UGe3 (Pm-3m): calculated and measured properties

Band gap
- calculated, r2SCAN-L: 0.00 eV
- calculated, LDA+SOC: 0.00 eV
- calculated, HISS: 0.00 eV
- calculated, PBEsol: 0.00 eV
- calculated, r2SCAN: 0.00 eV
- calculated, rVV10: 0.00 eV
- calculated, HSE06: 0.00 eV
- calculated, LDA: 0.00 eV
- calculated, AM05+SOC: 0.00 eV
- calculated, r2SCAN+SOC: 0.00 eV
- calculated, mBEEF: 0.00 eV
- calculated, TM: 0.00 eV
- calculated, PBEsol+SOC: 0.00 eV
- calculated, WC: 0.00 eV
- experiment: 0 eV (a metal, no gap)

Lattice constant a
- calculated, r2SCAN: 4.182 Å
- calculated, PBEsol: 4.142 Å
- experiment: 4.2 Å (AuCu3 type)
- experiment: 4.206 Å (Cu3Au type (L1_2), X-ray diffraction)
- experiment: 4.205 Å (ordered Cu3Au type)
- experiment: 4.206 Å (diffraction)

Density
- calculated, PBEsol: 10.65 g/cm³
- calculated, r2SCAN: 10.35 g/cm³
- experiment: 10.245 g/cm³ (Cu3Au type, X-ray)